Simulation summary

r²SCAN gives Ru2RhCo (Pmm2, No. 25) (ε_biax = +3% in the (001) plane, all other strains zero) a total magnetic moment per atom of 0.00 Bohr magnetons per atom.
As measured, AlTaO4 (C2/m) has a volume of 11.73 Å³/atom (diffraction). GGA-PBEsol predicts that AlTaO4 (I41/a, No. 88) has a V/N of 9.6 Å³ per atom.
GGA-PBE predicts that ordered KTa0.5Nb0.5O3 (R3m, No. 160) (ε_biax = -0.75% in the (0001) plane) (remark: doubtful) has a harmonic mean of the directional hole effective masses of 1.453 m₀.
Measurements on Cs3Bi2 (C2/c) find a volume of 50.91 Å³/atom (293 K, diffraction). GGA-PBEsol gives Cs3Bi2 (C2/c, No. 15) a V/N of 49.7 Å³ per atom.